DFT results

When NiSn in Pnma (-1.5% uniaxial strain along [001]) is calculated with BLYP, the calculated E$_{g}$ is 0.0 eV. When LaFeO3 (Pnma) is measured, the formation enthalpy is -1374 kJ/mol (298 K). We ran rSCAN on lanthanum orthoferrite in #156 (remark: doubtful: it includes the strain energy of another functional's geometry) and found that its ΔE$_{f}$ is -2.4 eV/atom. We ran HSE on MoSnLi$_{2}$O$_{6}$ in #148 and found that its calculated E$_{g}$ is 3.8 eV. As measured, unstrained BaO (Fm-3m) has a static permittivity of 34 (at 248 and 333 K, 600 MHz). We ran r²SCAN on NiAs-type barium monoxide in #194 (+1% biaxial strain in (0001), no Poisson relaxation) and found that its static k value is 26. When LaScSb in I4/mmm is calculated with GGA-PBEsol, the volume per atom is 28 Å³ per atom. We ran PET-OMat-S (machine-learned potential) on Ru$_{5}$W$_{2}$Ta$_{3}$ in #10 (at 8 GPa) and found that its volume per atom is 15 Å³ per atom. When an atomically thin sheet of InB$_{2}$N$_{3}$ (+3% in-plane uniaxial strain perpendicular to the shortest lattice vector) is calculated with HSE, the conduction band minimum below the vacuum level is 1.6 eV. As measured, ZrO2 (Pca21) has a volume of 11.28 Å³/atom (diffraction). When zirconium oxide in #29 is calculated with GGA-PBE, the volume per atom is 12 Å³ per atom. We ran GFN1-xTB (tight binding) on Ge$_{5}$C$_{3}$ in #8 and found that its D(E) averaged from about 0.2 eV below to about 0.2 eV above E$_{F}$ is 0.158 states/eV per atom. We ran GGA-PBEsol on GaAl$_{2}$As$_{3}$ in #156 and found that its ρ$_{calc}$ is 4.222 g/cm^3, its mean nearest-neighbour distance is 2.454 Å, its a is 4.002 Å, its lattice parameter c is 19.76 Å and its Al-site bond length averaged over the 4 nearest neighbours is 2.458 Å. We ran r²SCAN on VTi$_{3}$Si$_{8}$ in #8 and found that its volume per atom is 14 Å³ per atom. We ran GGA-PBE on FePd in #221 (same cell size and shape as CoFe) and found that its mean nearest-neighbour distance is 2.462 Å and its Pd-site bond length averaged over the 8 nearest neighbours is 2.462 Å. We ran DFT-LDA on an atomically thin sheet of titanium(III) chloride and found that its D(E) averaged from about 0.2 eV below to about 0.2 eV above E$_{F}$ is 0.782 states/eV per atom, its DOS spin polarization near E$_{F}$ is 99.04 % and its largest on-site spin moment is 0.754 μ_B. We ran GGA-PBE on W3MoFe8 in P3m1 (remark: doubtful) and found that its magnetization M is 0.4 μB per atom. In experiments on GaP (F-43m), the volume is 20.24 Å³/atom (diffraction). We ran PET-OMAD-S (machine-learned potential) on zinc-blende gallium(III) phosphide and found that its volume per atom is 20 Å³ per atom. When Y$_{2}$Ca$_{2}$CP$_{2}$ in #187 is calculated with GGA-PBEsol, the ΔE$_{f}$ is -0.6 eV/atom. When Ti3Pt3Ga2B in Amm2 is calculated with GGA-PBE (remark: doubtful: it includes the strain energy of another functional's geometry), the ΔE$_{f}$ is -0.6 eV/atom. When Zr$_{2}$HfO$_{6}$ in #164 is calculated with GGA-PBE, the volume per atom is 11 Å³ per atom. We ran GGA-PBEsol on GaAl2N3 in C222 (+2% biaxial strain in the (100) plane) (remark: doubtful) and found that its CBM effective mass is 0.26 m_0. When InB3P4 in P-43m is calculated with MACE-MPA-0 (machine-learned potential), the bulk modulus B$_{0}$ is 112 GPa. When ordered ZrSi$_{0.5}$Ge$_{0.5}$ in #31 (-3% biaxial strain parallel to (001)) is calculated with r²SCAN, the D(E) averaged from about 0.2 eV below to about 0.2 eV above E$_{F}$ is 0.244 states/eV per atom. When Sc$_{5}$N$_{4}$P in #87 (+0.75% biaxial strain parallel to (001)) is calculated with PET-MAD-S 1.6 (machine-learned potential), the volume per atom is 13 Å³ per atom. We ran PBE+D3(BJ) on VScAs$_{3}$I$_{3}$ in #6 (+2.4% biaxial strain parallel to (001)) and found that its magnetization M is 0.3 μB per atom. We ran rev-vdW-DF2 on WMoO6 in Pm (+2% biaxial strain in the (001) plane, other dimensions held) and found that its mean nearest-neighbour distance is 1.792 Å, its d$_{min}$(Mo–first shell) is 1.679 Å and its distance from Mo to its farthest first-shell neighbor is 2.179 Å. When wurtzite magnesium sulphide is calculated with GGA-PBE, the calculated E$_{g}$ is 3.4 eV. We ran DFT-LDA on Re$_{3}$VZrHf in #186 (+3% biaxial strain in (0001), no Poisson relaxation) and found that its D(E) averaged from about 0.4 eV below to about 0.4 eV above E$_{F}$ is 0.833 states/eV per atom. When TaInCa$_{2}$O$_{6}$ in #87 is calculated with MACE-MPA-0 (machine-learned potential), the lowest zone-center optical phonon frequency (negative if imaginary) is -162.8 cm⁻¹. Measurements on unstrained AgInS2 (chalcopyrite, I-42d) find a band gap of 1.9 eV (298 K, low-temperature form). When tetragonal AIS (-2% biaxial strain parallel to (110)) is calculated with HSE06@PBE, the calculated min. direct gap is 1.437 eV. We ran r²SCAN on a sheet of WTe2 (remark: without LO-TO splitting) and found that its ω$_{max}$(Γ) is 245 cm⁻¹. When Cu3In2ScO6 in C2/m is calculated with GGA-PBEsol, the ρ$_{calc}$ is 5.876 g/cm^3, the mean nearest-neighbour distance is 1.901 Å, the a is 14.81 Å, the b lattice parameter is 3.260 Å, the lattice parameter c is 6.873 Å and the β (conventional cell) is 107.1 °. As measured, unstrained Nb3Al (Pm-3n) has a band gap of 0 eV (a metal, no gap). We ran GGA-PBE on A15 Nb3Al in Pm-3n (-0.5% uniaxial strain along [110]) and found that its calculated E$_{g}$ is 0.0 eV. When GaBP$_{2}$ in #115 is calculated with PET-MAD-S 1.6 (machine-learned potential), the elastic modulus C$_{44}$ is 103.8 GPa.